Calculated properties

According to DFT-LDA, Ca2V2O7 (space group C2/m) has a calculated smallest direct gap of 3.283 eV. Experimentally, Ca2V2O7 (P-1) has a band gap of 2.67 eV (powder, UV-visible absorption edge).
At the HSE06 hybrid DFT level, ZrCdNAs (space group R-3m) (on the lattice of ThCdNAs) (remark: doubtful) shows a calculated smallest direct gap of 0.777 eV.
According to r²SCANh, Hg4ZnS4Te (space group Imm2) has a calculated smallest direct gap of 0.193 eV.
At the QSGW level, cubic BaZrO3 (space group Pm-3m) shows a calculated smallest direct gap of 5.982 eV. Experimentally, it has a smallest direct gap of 4.89 eV (cubic perovskite, UV-visible transmittance).
At the HSE06 hybrid DFT level, MgZnSc4O8 (space group R3m) shows a calculated smallest direct gap of 5.745 eV.
At the HSE06 hybrid DFT level, HgZn5S4Te2 (space group Cm) shows a calculated smallest direct gap of 1.459 eV.
At the r²SCANh+SOC level, cubic CdO2 (space group Pa-3) shows a calculated smallest direct gap of 2.866 eV.
At the DFT-LDA level, Li2TiF6 (space group P-31m) shows a calculated smallest direct gap of 4.756 eV.